Simulation summary

YbBrF (space group No. 129)
functional: the Hubbard-I limit (on PBEsol, with multiplets scaled to measurement)
valence of the f ion in the Hubbard-I limit: 2

InAg4Sm (space group No. 216)
functional: the Hubbard-I limit (on PBEsol, with multiplets scaled to measurement)
valence of the f ion in the Hubbard-I limit: 3
energy to transfer an electron from the valence band to the f shell (Hubbard-I): 0.5 eV

Eu2Pd5AuH (space group Pmmm)
functional: the Hubbard-I limit (on PBEsol, with multiplets scaled to measurement)
valence of the f ion in the Hubbard-I limit: 3
energy to transfer an electron from the valence band to the f shell (Hubbard-I): 0.4 eV

Eu2NBr (space group No. 194)
functional: the Hubbard-I limit (on PBEsol, with multiplets scaled to measurement)
valence of the f ion in the Hubbard-I limit: 2

cubic cesium europium chloride
functional: the Hubbard-I limit (on PBEsol, with multiplets scaled to measurement)
valence of the f ion in the Hubbard-I limit: 2

B-type neodymium oxide (space group No. 12)
functional: the Hubbard-I limit (on PBEsol, with multiplets scaled to measurement)
valence of the f ion in the Hubbard-I limit: 3
energy to transfer an electron from the valence band to the f shell (Hubbard-I): 5.4 eV

USeS (space group Pnma)
functional: the Hubbard-I limit (on PBEsol, with multiplets scaled as the lanthanides' are)
valence of the f ion in the Hubbard-I limit: 4
energy to transfer an electron from the valence band to the f shell (Hubbard-I): 0.8 eV

BiYbO4 (space group No. 88)
functional: the Hubbard-I limit (on PBEsol, with multiplets scaled to measurement)
valence of the f ion in the Hubbard-I limit: 3
energy to transfer an electron from the valence band to the f shell (Hubbard-I): 4.2 eV

La2CeAs3 (space group P-3m1)
functional: the Hubbard-I limit (on PBEsol, with multiplets scaled to measurement)
valence of the f ion in the Hubbard-I limit: 3
energy to transfer an electron from the valence band to the f shell (Hubbard-I): 4.4 eV

AlYbLaO4 (space group No. 107)
functional: the Hubbard-I limit (on PBEsol, with multiplets scaled to measurement)
valence of the f ion in the Hubbard-I limit: 2

OsMg3Sm2 (space group No. 123)
functional: the Hubbard-I limit (on PBEsol, with multiplets scaled to measurement)
valence of the f ion in the Hubbard-I limit: 3
energy to transfer an electron from the valence band to the f shell (Hubbard-I): 1.3 eV